DFT results

GeNbTe6 (Pm)
functional: DFT-r2SCAN
bulk modulus B: 25 GPa

Zr3GeO8 (I-42m)
functional: DFT-r2SCAN
atomic volume: 11.0 Å^3/atom
measured: volume 10.91 Å³/atom (diffraction)

TaO2(100) [P4_2/mnm]/CuInS2(103) [I-42d]
functional: r2SCAN+rVV10 with HSE06 band edges
remark: this method failed a lab check: a barrier's change between two metals on one substrate
electron Schottky barrier: 0.194 eV
hole Schottky barrier: 0.994 eV

cobalt aluminum silicide (Co6AlSi) (P4/mmm)
functional: DFT-r2SCAN
magnetic moment: 1.13 μ_B/atom